With DFT (r2SCAN), we obtain for triclinic AuMo3SeI5 (P-1, No. 2) (nonmagnetic calculation) a heat of formation of -0.4 eV atom⁻¹.
With DFT (r2SCAN), we obtain for hexagonal WMoN2 (P6_3/mmc, No. 194) (nonmagnetic calculation) a heat of formation of -0.4 eV atom⁻¹.
With DFT-PBE, we obtain for cubic CsRbTe (F-43m, No. 216) a magnetic moment of 0.0 μB/atom.
With hybrid DFT (HSE06), we obtain for orthorhombic BaAl2Si2 (Pnma, No. 62) a computed E_g of 0.0 eV.
Calculations on rhombohedral NiMoF6 (R-3, No. 148) with DFT-PBE yield a maximum local moment m_max of 1.54 μB and a saturation magnetization of 0.00 T.
With DFT-PBE, we obtain for hexagonal Cs2Na2Te (P6_3/mmc, No. 194) a density of 2.54 g/cm3, a decomposition energy (negative if stable) of 92 meV/atom, an E_coh of 1.74 eV atom⁻¹ and a density of states at the Fermi level of 0.32 per eV per atom.
With r2SCAN+rVV10, we obtain for tetragonal TaNb4MoPt2 (P-4m2, No. 115) a heat of formation of -0.4 eV atom⁻¹.
Calculations on orthorhombic YTeCl (Pmmn, No. 59) with an optimally tuned hybrid (PBE-based) yield an optimally tuned α_SR of 34.9 % and a spatial spread of the Wannier orbital on which the hybrid functional is tuned of 3.19 Å².
Calculations on rhombohedral Cs4TlBr5 (R-3m, No. 166) with hybrid DFT (HSE06) yield a computed E_g^dir of 5.13 eV.
With r2SCAN+rVV10, we obtain for ScCrN2 (C2/m) a magnetic moment of 0.0 μB/atom.
Measurements on AgGaP2Se6 (α, orthorhombic, Pbca) find a band gap of 2.6 eV. With hybrid DFT (HSE06), we obtain for trigonal AgGaP2Se6 (P-31c, No. 163) a computed E_g^dir of 1.51 eV.
With DFT-PBE, we obtain for cubic La3Ag3Bi4 (I-43d, No. 220) a density of 9.16 g/cm3, a decomposition energy (negative if stable) of 12 meV/atom and an E_coh of 3.69 eV atom⁻¹.
Calculations on tetragonal TlIBr (I4/mmm, No. 139) with r2SCAN+rVV10 yield an atomic volume of 38 Å3/atom.
When TlNO3 (Pnma) is measured, the formation enthalpy is -242.6 kJ/mol, or -0.5029 eV/atom (298.15 K). With DFT (r2SCAN), we obtain for trigonal TlNO3 (thallous nitrate) (P3_1, No. 144) a heat of formation of -0.6 eV atom⁻¹.
With DFT (r2SCAN), we obtain for Fe2TaTe4 (I-42m) an atomic volume of 32 Å3/atom.
Calculations on triclinic K4NiO4 (P-1, No. 2) with hybrid DFT (HSE06) yield an E_g (HSE06) of 2.01 eV.
With DFT (r2SCAN), we obtain for tetragonal Ba2YCuO4 (P4/mmm, No. 123) a heat of formation of -2.7 eV atom⁻¹.
With DFT-PBE, we obtain for monoclinic Ba2OsN4 (C2/m, No. 12) a magnetic moment of 0.0 μB/atom.
Experimentally, SiO2 (P3221) has a shear modulus of 44.1 GPa (single crystal, Hill average of measured single-crystal constants). Experimentally, SiO2 (amorphous, fused quartz) has a Young's modulus of 70 GPa. Calculations on orthorhombic SiO2 (silicon dioxide) (C222_1, No. 20) with DFT (r2SCAN) yield a shear modulus of 28 GPa and a Young's modulus E of 57 GPa.
With DFT-PBE, we obtain for orthorhombic CsCu2VS4 (Ama2, No. 40) an atomic volume of 25 Å3/atom.
With r2SCAN+U, we obtain for maricite-type sodium iron phosphate a heat of formation of -2.3 eV atom⁻¹.
With r2SCAN+U, we obtain for monoclinic K2NaMnCl6 (P2_1/c, No. 14) a density of 2.39 g/cm3 and a decomposition energy (negative if stable) of 17 meV/atom.
With PBEsol+DMFT at 600 K with a fixed double counting, we obtain for NiAs-type nickel bismuthide (P6_3/mmc, No. 194) (double counting: fixed, kelvin: 600) a magnetic-ion share of the DMFT DOS at the gap edge where that share is smaller (0 if gapless or if a wide band sets the gap) of 0.0 %.
Calculations on monoclinic LiMn2BO4 (Pc, No. 7) (double counting: following, kelvin: 600) with PBEsol+DMFT at 600 K, paramagnetic yield a computed energy gap of the paramagnetic state from dynamical mean-field theory of 4.3 eV, a largest long-lived local moment along one axis in paramagnetic DMFT of 4.8 μB and a largest DMFT instantaneous local moment m_inst along the spin quantisation axis of 4.83 μB.
As measured, BaMg(CO3)2 (R-3m) has a formation enthalpy of -2351 kJ/mol (powder, 298.15 K, temperature dependence of the solubility product). With DFT (r2SCAN), we obtain for norsethite barium magnesium carbonate (R-3m, No. 166) a heat of formation of -2.3 eV atom⁻¹.
Calculations on trigonal CsMnTiBr6 (P3m1, No. 156) with r2SCAN+U+rVV10 (remark: the magnetic order is undecided) yield a magnetic moment of 0.0 μB/atom.
Experiment gives CaSO4 (Cmcm) a formation enthalpy of -1432.7 kJ/mol (298 K). With r2SCAN+U, we obtain for tetragonal CaSO4 (calcium sulphate) (I4_1/a, No. 88) a heat of formation of -2.4 eV atom⁻¹.
With vdW-DF3-opt2, we obtain for InOCl (Pmmn) an atomic volume of 20 Å3/atom.
As measured, LiAlSiO4 (Pna21) has a volume of 11.54 Å³/atom (diffraction). With DFT-PBE, we obtain for LiAlSiO4 (Pc) an atomic volume of 12 Å3/atom.
Calculations on monoclinic Nd(OH)3·H2O (P2_1/m, No. 11) with r2SCAN+rVV10 yield a density of 3.95 g/cm3 and a decomposition energy (negative if stable) of 43 meV/atom.
Calculations on Li3SbSe3 (R3c) with DFT (r2SCAN) yield a magnetic moment of 0.0 μB/atom.
Calculations on monoclinic Li3MnBr2Cl3 (Pm, No. 6) with r2SCAN+U yield a density of 2.71 g/cm3 and a decomposition energy (negative if stable) of 33 meV/atom.